Crystal & Symmetry & System & Theory & Remark & Result & lab value \\
\hline
TiWN & Cm & - & LAK & - & density of states within about 0.2 eV of the Fermi level 0.322 states/eV per atom & - \\
cubic In & Pm$\bar{3}$m & - & DFT-LDA & - & density of states within about 0.2 eV of the Fermi level 0.583 states/eV per atom; mean Fermi velocity 12.74 10⁵ m/s & - \\
WMoReS6 & - & sheet, +2.4% uniaxial strain in its plane, at right angles to a shortest lattice vector & r2SCAN meta-GGA & - & density of states within about 0.2 eV of the Fermi level 0.386 states/eV per atom; energy relative to the unstrained cell 5.372 meV/atom; uniaxial stress, positive in tension 2.487 N/m & - \\
B2 RuSi & - & +2% biaxial strain in the (001) plane, other dimensions held & RPBE & doubtful & density of states within about 0.2 eV of the Fermi level 0.147 states/eV per atom & - \\
cubic Ga$_{2}$AgLi & Fm$\bar{3}$m & on the lattice of LiPdGa2 & GGA-PBE & - & density of states within about 0.2 eV of the Fermi level 0.273 states/eV per atom; mean Fermi velocity 11.47 10⁵ m/s & - \\
orthorhombic AgY & Cmcm & on the lattice of CaAg & TPSS & - & density of states within about 0.2 eV of the Fermi level 1.128 states/eV per atom; mean Fermi velocity 3.129 10⁵ m/s & - \\
orthorhombic Ti$_{3}$CN$_{2}$ & Immm & - & revPBE & - & density of states within about 0.2 eV of the Fermi level 0.365 states/eV per atom & - \\
rhombohedral Sn$_{2}$Co$_{3}$Te$_{2}$ & R$\bar{3}$m & - & DFT-LDA & - & density of states within about 0.2 eV of the Fermi level 0.791 states/eV per atom & - \\
CrMoO6 & P4/mmm & on the lattice of WMoO6 & GGA-PBEsol & - & density of states within about 0.2 eV of the Fermi level 0.465 states/eV per atom; spin polarisation near the Fermi level -40.55 %; largest spin moment on one atom 0.244 μB & - \\
TaOSe & Pmn21 & - & GGA-PBE & - & density of states within about 0.2 eV of the Fermi level 0.562 states/eV per atom & - \\
SrYIr4C4 & F222 & at 4 GPa & GGA-PBE & - & density of states within about 0.2 eV of the Fermi level 0.414 states/eV per atom & - \\
orthorhombic MoSi & Cmmm & - & GGA-PBEsol & - & density of states within about 0.2 eV of the Fermi level 0.708 states/eV per atom & - \\
cubic ScSb & Fm$\bar{3}$m & on the lattice of ScBi & GGA-PBE & - & density of states within about 0.2 eV of the Fermi level 0.183 states/eV per atom; mean Fermi velocity 5.980 10⁵ m/s; shear modulus (Hill average) 30.90 GPa; Young's modulus (Hill average) 76.51 GPa; elastic constant C11 108.1 GPa; elastic constant C12 18.91 GPa & - \\
ScBiRu2O6 & P4/mmm & - & r2SCAN meta-GGA & doubtful & density of states within about 0.2 eV of the Fermi level 0.309 states/eV per atom & - \\
TiSSe & - & freestanding sheet & revPBE & - & density of states within about 0.2 eV of the Fermi level 0.188 states/eV per atom & - \\
orthorhombic TaHf & Cmmm & +1.5% shear strain between [001] and [010] & LDA (VWN) & - & density of states within about 0.2 eV of the Fermi level 1.699 states/eV per atom; mean Fermi velocity 4.057 10⁵ m/s & - \\
V2Se5 & I4/mmm & at 6 GPa & GGA-PBE & - & density of states within about 0.2 eV of the Fermi level 0.733 states/eV per atom & - \\
tetragonal Au$_{5}$Co$_{3}$ & P4mm & - & GGA-PBE & - & density of states within about 0.2 eV of the Fermi level 0.851 states/eV per atom; spin polarisation near the Fermi level -61.36 %; largest spin moment on one atom 1.860 μB & - \\
rhombohedral MoZrN$_{2}$ & R$\bar{3}$m & - & GGA-PBEsol & - & density of states within about 0.2 eV of the Fermi level 0.532 states/eV per atom; mean Fermi velocity 4.849 10⁵ m/s & - \\
monoclinic ordered Zr$_{0.25}$Ti$_{0.75}$Si$_{0.75}$Ge$_{0.25}$ & Pm & +2.4% biaxial strain in the (001) plane & GGA-PBEsol & - & density of states within about 0.2 eV of the Fermi level 0.305 states/eV per atom; energy relative to the unstrained cell 14.35 meV/atom; mean in-plane stress, positive in tension 6.109 GPa & - \\
Na2Mn2AsBi & P4mm & - & r2SCAN meta-GGA & - & density of states within about 0.2 eV of the Fermi level 0.442 states/eV per atom; spin polarisation near the Fermi level -38.86 %; largest spin moment on one atom 3.971 μB & - \\
tetragonal NbFePb$_{2}$O$_{6}$ & P4/mmm & - & WC & - & density of states within about 0.2 eV of the Fermi level 0.303 states/eV per atom; spin polarisation near the Fermi level -43.42 %; largest spin moment on one atom 3.295 μB & PbFe0.5Nb0.5O3 (alloy, rhombohedral perovskite, R3): ordered moment 2.55 μB (polycrystal, for Fe, 4.2 K, neutron diffraction) \\
TaNbAsP & Pmm2 & +1.5% biaxial strain in the (001) plane, other dimensions held & GGA-PBEsol & doubtful & density of states within about 0.2 eV of the Fermi level 0.107 states/eV per atom & - \\
tetragonal BaYMn$_2$O$_5$ & P4/mmm & ferromagnetic & LAK & - & density of states within about 0.2 eV of the Fermi level 0.139 states/eV per atom; spin polarisation near the Fermi level 40.66 %; largest spin moment on one atom 3.974 μB & BaYMn2O5 (P4/nmm): ordered moment 2.91 μB (for Mn, powder neutron diffraction) \\